1. Li₂CdSnTe₄ (space group I-4): PBEsol E_f -0.51 eV/atom
2. AgCuHfSe₃ (space group Cmcm): optB88-vdW (remark: doubtful) hole eff. mass (directional harmonic avg.) 0.314 m_0
3. BaAl (space group Pm-3m): MS-PBEl electronic DOS in a window of about ±0.2 eV centered on the Fermi energy 0.844 states/eV per atom, mean Fermi velocity ⟨vF⟩ 4.844 10⁵ m/s
4. Li₂SrTiO₄ (space group I-42m): PBEsol+D3(BJ) elastic Debye temperature θD 493.6 K
5. CaLa₂AgAl₃Ge₂ (space group Amm2): r²SCAN e-ph coupling constant 1.161, average distance an electron travels between collisions at room temperature 2.208 nm
6. Hf₂WAl₃ (space group R-3m), ε_[0001] = +1.5%, uniaxial: PBEsol electronic DOS in a window of about ±0.2 eV centered on the Fermi energy 0.658 states/eV per atom, total energy per atom referenced to zero strain 2.704 meV atom⁻¹, σ_uniaxial (tensile > 0) 3.357 GPa
7. Hf2ZrS6 (space group Cm): HSE06 (remark: doubtful: it includes the strain energy of another functional's geometry) mixing enthalpy with respect to C2/m ZrS₂ and C2/m HfS₂ 0.991 meV atom⁻¹
8. BiSbAlS₄Br (space group Cm): HSE06+D3(BJ) theoretical band gap Eg 2.17 eV
9. HfVAl6 (space group P4/mmm): r2SCAN+SOC E_f -0.37 eV/atom
10. Cs₄H₄TeSSe₂ (space group Cm): r²SCAN min. optical phonon freq. at Γ (imag. as negative) 20.73 cm⁻¹, direction-averaged optical dielectric constant 2.868, static refractive index n(0) averaged over directions 1.693
11. Na2PbGeTe4 (space group I-42m): LDA volume 29.0 Å³/atom
12. AlBN₂ (space group Pmn2₁), (100)-plane biaxial strain: +2%: r²SCAN theoretical direct gap Eg,dir 5.201 eV
13. YOs (space group P6₃/mmc): HSE03 (remark: without LO-TO splitting) highest phonon wavenumber at q = 0 (without LO–TO splitting) 274 cm⁻¹
14. Li₂Al₂SSe₃ (space group C2): r²SCAN a-axis lattice constant 12.02 Å, cell parameter along the b axis 5.825 Å, lattice parameter c 5.767 Å, density 3.135 g/cm3, mean distance to the closest neighbouring atom 2.362 Å, angle β between the conventional lattice vectors a and c 117.9 °
15. K₃F₂Br (space group Immm), ε_[100] = +1.5%, uniaxial: PBEsol total energy per atom referenced to zero strain 0.368 meV atom⁻¹, σ_uniaxial (tensile > 0) 0.314 GPa
16. Al₂RuGa₃ (space group R-3m): r²SCAN volume 15.4 Å³/atom
17. L12 tantalum trialuminide: r²SCAN volume 15.7 Å³/atom [measured: TaAl3 (I4/mmm): volume = 15.75 Å³/atom (293 K, diffraction)]
18. Ba₂La₂Cu₂S₄TeSe (space group Amm2): r²SCAN (remark: doubtful) hole eff. mass (directional harmonic avg.) 0.808 m_0
19. aluminum telluride (space group Cc), at 0.5 GPa: r²SCAN min. optical phonon freq. at Γ (imag. as negative) 45.98 cm⁻¹, direction-averaged optical dielectric constant 7.206, static refractive index n(0) averaged over directions 2.684
20. Ge2Sn (space group I-4m2): r²SCAN min. optical phonon freq. at Γ (imag. as negative) 55.61 cm⁻¹, directionally averaged lattice thermal conductivity κL at room temperature 25.73 W/m-K, κL (⊥ c, 300 K) 27.29 W/m-K, c-axis κ_lat at room temperature 22.62 W/m-K, directionally averaged lattice thermal conductivity at room temperature without isotope scattering 28.10 W/m-K
21. GaAlBSb₃ (space group Imm2): HSEsol volume 24.5 Å³/atom
22. Cu₅Ge (space group R32), (0001)-plane biaxial strain: +1.6%: HSE06 min. optical phonon freq. at Γ (imag. as negative) 99.36 cm⁻¹
23. BeCdSi₂As₄ (space group I-4): LDA E_f -0.12 eV/atom
24. tetragonal molybdenum dioxide: WC net spin moment 0.62 μ_B/atom
25. cubic BAs (space group F-43m), -0.8% uniaxial strain along [110]: r²SCAN (remark: without LO-TO splitting) highest phonon wavenumber at q = 0 (without LO–TO splitting) 708 cm⁻¹ [measured: unstrained BAs (zinc blende, F-43m): highest zone-centre phonon = 698 cm⁻¹ (single crystal, 294 K, Raman spectroscopy)]
26. Sc₂Co (space group I4/mcm): r²SCAN min. optical phonon freq. at Γ (imag. as negative) 102.8 cm⁻¹
27. NaSrCdBi (space group F-43m): r²SCAN volume 31.1 Å³/atom
28. IrRhZnGa (space group F-43m), +3% biaxial strain in the (110) plane: r2SCAN+SOC electronic DOS in a window of about ±0.2 eV centered on the Fermi energy 0.261 states/eV per atom, mean Fermi velocity ⟨vF⟩ 8.455 10⁵ m/s, total energy per atom referenced to zero strain 26.03 meV atom⁻¹, average in-plane normal stress (+ tensile, − compressive) 9.548 GPa
29. AlNiCu (space group P4mm): vdW-DF-cx (remark: doubtful: it includes the strain energy of another functional's geometry) E_f -0.24 eV/atom
30. CaTaIr (space group P4/nmm): PBEsol min. optical phonon freq. at Γ (imag. as negative) 104.3 cm⁻¹, phonon-limited basal-plane resistivity at room temperature 11.25 micro-ohm cm, phonon contribution to the c-axis resistivity at room temperature 65.60 micro-ohm cm, e-ph coupling constant 0.211, average distance an electron travels between collisions at room temperature 10.42 nm
31. BaW₂S₆ (space group C2/m): HISS+SOC volume 24.9 Å³/atom
32. Ag₂Ga₂S₃Te (space group P3m1), at the lattice parameters of In₂Ga₂S₃Te: r2SCAN+D3(BJ) min. optical phonon freq. at Γ (imag. as negative) 10.49 cm⁻¹